First-principles data

DFT-HSE06 gives the (101) surface of ScHf4Zn5 (space group P4/mmm) (9.6 Å film) a calculated band gap of 0.0 eV.

DFT-r2SCAN gives a neutral F monovacancy (5-fold site) in F7FrTl2 (space group Cmmm) (30-atom host supercell) a calculated widest gap near the Fermi level of 2.454 eV and a calculated gap between filled and empty levels of 0.000 eV.

TASK predicts that AlCuPdZn (110) (space group P4mm) (d_slab = 8.6 Å) has a work function of 4.5 eV.

DFT-PBEsol predicts that Ga2BiSbO8 (space group Cmmm) has a bulk modulus of 180 GPa.

DFT (LDA) gives As2CdGeRb (001) (space group P-1) (d_slab = 12.2 Å) an electron affinity of 3.3 eV.

SevenNet-0 (machine-learned potential) predicts that the neutral F interstitial in MgTe3Zn2 (space group I-4m2) (30-site supercell, all Δμ = 0 relative to the elemental phases) has a formation energy of -3.3 eV.

DFT (LDA) predicts that LaZr8 (space group I4/mmm) has a density of states within about 0.4 eV of the Fermi level of 1.451 states/eV per atom.

DFT-PBEsol gives neutral Al on the Zr site (next to 8 In and 4 Zr) in AlIn2Zr3 (space group P4/mmm) (24-site supercell, all Δμ = 0 relative to the elemental phases) a formation energy of 0.6 eV.

DFT-r2SCAN gives In2PtY6 (space group P-62m) a density of states within about 0.4 eV of the Fermi level of 1.238 states/eV per atom.

DFT-PBEsol predicts that K2NiF4-type Ca2O4Si (001) (d_slab = 5.8 Å) has an electron affinity of 1.0 eV.

DFT-r2SCAN gives H4PtRb2 (space group P42/mnm) a lattice constant a of 5.866 Å and a lattice constant c of 8.419 Å.

DFT-HSE06 gives a P dopant on an O site (next to 1 Ti) in K2O5Ti2 (space group C2/m) (1 in every 20 substituted) (remark: doubtful) a calculated widest gap near the Fermi level of 1.579 eV.

MACE-MPA-0 (machine-learned potential) predicts that La3Ag3Ga6Al2In (space group F222) has a formation energy of -0.5 eV/atom.

DFT-HSE06 predicts that a film with its surfaces parallel to the (110) planes of AlCo2Mn (~10 Å thick, outermost Al replaced by Zn) has a density of states within about 0.2 eV of the Fermi level of 0.370 states/eV per atom, a spin polarisation near the Fermi level of -30.21 % and a largest spin moment on one atom of 3.838 μB.

r2SCAN+D3(BJ) predicts that a P dopant on a N site in perovskite LaNO2Zr (1 in every 8 substituted) (remark: doubtful: the cell isn't fully relaxed) has a substitution energy of 2.4 eV.

DFT-HSE06 gives Sb substituting for Si in Sc5Si2Bi (space group Fmmm) (1 in 8) a substitution energy of -0.1 eV.

DFT-HSE06 predicts that neutral interstitial C in C6CoCs2LiN6 (space group Fm-3m) (32-site supercell, all Δμ = 0 relative to the elemental phases) has a formation energy of 7.7 eV.

DD-RSH-CAM gives a neutral O vacancy (site 5 of 8) in Mg5Zn3O8 (space group Pm) (32-atom cell) a calculated gap between filled and empty levels of 2.604 eV.

DFT-r2SCAN gives AuBa2 (100) (space group I4/mcm) (d_slab = 7.8 Å) a surface energy of 0.2 J/m2.

DFT-r2SCAN gives a neutral La interstitial in CaLa2Zn (space group P4/mmm) (32-atom cell) a largest shift of a host atom of 2.541 Å.

DFT-HSE06 predicts that neutral As on the Ga site (site 3 of 7) in AlAs8Ga7 (space group Cm) (48-site supercell, all Δμ = 0 relative to the elemental phases) (remark: doubtful: it includes the strain energy of another functional's geometry) has a formation energy of 2.7 eV.

DFT-r2SCAN gives Si substituting for Cd in chalcopyrite CdGeP2 (space group I-42d) (1 in 10) a substitution energy of 2.2 eV.

M11-L predicts that Ta substituting for Au in A15 V3Au (space group Pm-3n) (1 in 8) has a density of states within about 0.4 eV of the Fermi level of 1.266 states/eV per atom.

DFT-PBEsol gives a film with its surfaces parallel to the (110) planes of Al2CoFe (ca. 8 Å thick) a work function of 4.8 eV.

PET-OMat-S (machine-learned potential) gives Co2Ir (space group C2/m) a volume of 12 Å³/atom.

DFT-r2SCAN predicts that O substituting for C in Y3SnC (space group R-3m) (1 in 7) has a lattice constant a of 6.885 Å, a lattice constant c of 8.432 Å, a mean distance from the doped site to its 6 nearest neighbours of 2.448 Å and a change in volume per atom of -1.103 %.

DFT-r2SCAN gives neutral interstitial O in FrLiO4W (space group I-4) (28-site supercell, all Δμ = 0 relative to the elemental phases) a formation energy of 2.4 eV.

HSE06+D3(BJ) gives an O dopant on a P site (site 1 of 4) in orthorhombic P2Si (space group Pnma) (1 in every 32 substituted) a calculated widest gap near the Fermi level of 1.160 eV and a calculated gap between filled and empty levels of 0.000 eV. Experiment gives undoped P2Si (Pnma) an optical gap of 2.06 eV (5.5 K, A-exciton photoluminescence).

DFT (LDA) gives Ni4Zn3Ge (space group I4/mmm) (remark: doubtful: it includes the strain energy of another functional's geometry) a formation energy of -0.3 eV/atom.

r2SCANh gives Pb7SSe5Te (space group Cm) a calculated widest gap near the Fermi level of 1.003 eV and a calculated gap between filled and empty levels of 1.003 eV.

DFT-PBEsol gives CoCrO4 (space group Cmcm) a volume of 10 Å³/atom. Experiment gives CoCrO4 (Cmcm) a volume of 11.92 Å³/atom (diffraction).

DFT (LDA) predicts that GeIKO6 (11-20) (space group P312) (d_slab = 5.0 Å) has a calculated smallest direct gap of 1.480 eV.